Q: What does PBE+D3(BJ) give for tetragonal SnO (under biaxial strain of -1.5% in the (001) plane)?
A: The lattice strain Δd/d$_0$ of the (001) planes is 0.849 %.

Task: estimate the EAM (force field) result for NiTa$_2$ in #225 (uniaxial strain ε = -0.8% along [001]).
Answer: energy difference ΔE with respect to the unstrained lattice -0.001 meV atom⁻¹ and stress along the uniaxial loading direction (positive for tension) -0.017 GPa

Task: estimate the PBEsol result for a two-dimensional crystal of Hf$_2$TiSe$_6$ (uniaxial ε = +2% along the shortest lattice translation).
Answer: EA 5.32 eV

Q: What does MACE-MPA-0 (machine-learned potential) give for vacancy-ordered double perovskite Cs$_2$TeCl$_6$ in #225 (at a pressure of 1 GPa)?
A: The atomic volume is 32.4 Å³/atom.
Experiment gives Cs2TeCl6 (Fm-3m) at ambient pressure a volume of 31.69 Å³/atom (diffraction).

Q: What does PBE give for GaY2BN4 in P3m1?
A: The m$_h$* (harmonic average over directions) is 1.303 mₑ.

Q: What does PBE give for CrZn$_2$Te$_3$ in #44 (at a pressure of 6 GPa)?
A: The atomic volume is 26.7 Å³/atom.

Task: estimate the PET-MAD-S 1.6 (machine-learned potential) result for ordered NbAs$_{0.25}$P$_{0.75}$ in #8.
Answer: atomic volume 16.4 Å³/atom

Q: What does r2SCAN give for LuLaTa$_2$O$_8$ in #3?
A: The CBM effective mass is 2.02 mₑ.

Q: What does PBE give for MnGe3S2Se2 in Imm2 (-1.5% biaxial strain in the (001) plane)?
A: The a is 5.408 Å, the cell length b is 5.442 Å, the cell length c is 11.02 Å, the density ρ is 5.069 g/cm3, the mean NN distance is 2.613 Å and the minimum first-shell coordination distance d$_{min}$ of Mn is 2.505 Å.

Task: estimate the r2SCAN result for TaNbO5 in P2/m (remark: doubtful).
Answer: CBM effective mass 1.59 mₑ

Task: estimate the PBEsol result for c-BP.
Answer: atomic volume 11.6 Å³/atom
In experiments on it, the volume is 11.77 Å³/atom (diffraction).

Q: What does HSE06 give for In$_4$ScAlN$_6$ in #156 (at a pressure of 15 GPa)?
A: The calculated smallest valence-to-conduction band gap at the same k-point is 2.005 eV.

Task: estimate the PBEsol result for Cu$_2$GaAlO$_4$ in #10 (remark: doubtful).
Answer: m$_h$* (harmonic average over directions) 1.084 mₑ

Q: What does PET-MAD-S 1.6+D3(BJ) (machine-learned potential) give for Al$_2$ScInN$_4$ in #160?
A: The lowest q = 0 optical phonon frequency ν$_{opt}$ (minus sign if imaginary) is 135.3 1/cm.

Q: What does SevenNet-0 (machine-learned potential) give for Ta$_3$VO$_{10}$ in #6 (under biaxial strain of -1% in the (001) plane)?
A: The energy difference ΔE with respect to the unstrained lattice is 2.478 meV atom⁻¹ and the mean in-plane stress σ$_∥$ (positive = tensile) is -3.153 GPa.

Task: estimate the PBE result for ScBN$_2$ in #33.
Answer: atomic volume 9.3 Å³/atom

Task: estimate the PBEsol result for a sheet of Sc2PCl2I (+1.5% biaxial strain in its plane).
Answer: energy difference ΔE with respect to the unstrained lattice 1.688 meV atom⁻¹ and average in-plane stress (tensile positive) 1.125 N/m

Q: What does PBEsol give for ordered Sn$_{0.5}$Si$_{0.5}$C in #160?
A: The lowest q = 0 optical phonon frequency ν$_{opt}$ (minus sign if imaginary) is 167.2 1/cm.

Q: What does PBEsol give for In$_2$GeSiO$_7$ in #8 (uniaxial strain ε = -1.5% along [100])?
A: The m$_h$* (harmonic average over directions) is 2.071 mₑ, the energy difference ΔE with respect to the unstrained lattice is 0.978 meV atom⁻¹ and the stress along the uniaxial loading direction (positive for tension) is -1.484 GPa.

Task: estimate the AM05 result for cubic spinel CdIn$_2$O$_4$.
Answer: calculated smallest valence-to-conduction band gap at the same k-point 0.937 eV

Q: What does PBEsol give for K$_2$CO$_3$ in #14?
A: The atomic volume is 15.7 Å³/atom.
When K2CO3 (P21/c) is measured, the volume is 15.71 Å³/atom (diffraction).

Q: What does PET-OMat-S (machine-learned potential) give for Au$_2$Ge$_2$Se$_5$ in #164?
A: The atomic volume is 21.6 Å³/atom.

Q: What does PBEsol give for Ti$_4$NiP in #124 (under biaxial strain of -0.75% in the (100) plane)?
A: The calculated band-gap energy is 0.00 eV.

Task: estimate the LDA result for CuBiAsCl in P3m1.
Answer: lowest q = 0 optical phonon frequency ν$_{opt}$ (minus sign if imaginary) 31.92 1/cm

Q: What does r2SCAN give for GeSb2Se4 in I-4m2?
A: The atomic volume is 26.1 Å³/atom.

Task: estimate the PBEsol result for KBaZrNbO6 in F-43m (-0.8% biaxial strain in the (001) plane) (remark: doubtful).
Answer: m$_h$* (harmonic average over directions) 1.369 mₑ

Q: What does PBEsol give for Pd$_3$Ru$_2$NiSi$_3$ in #6?
A: The mean distance between the Ru site and its first-shell neighbors is 2.663 Å.

Q: What does PBE give for Zr3TiO8 in Amm2 (remark: doubtful)?
A: The CBM effective mass is 2.45 mₑ.

Task: estimate the PBE+U result for Zn2Co3NiO8 in R-3m.
Answer: highest spin magnetic moment among all atomic sites 1.510 Bohr magnetons

Q: What does PBEsol give for In$_5$AlN$_6$ in #146?
A: The atomic volume is 14.5 Å³/atom.

Task: estimate the PBE+D3(BJ) result for GaSbBr in #164.
Answer: atomic volume 26.3 Å³/atom

Q: What does PET-OMat-S (machine-learned potential) give for SnSi$_2$Ge$_3$ in #119 (under biaxial strain of +0.75% in the (001) plane)?
A: The energy difference ΔE with respect to the unstrained lattice is 0.862 meV atom⁻¹ and the mean in-plane stress σ$_∥$ (positive = tensile) is 0.742 GPa.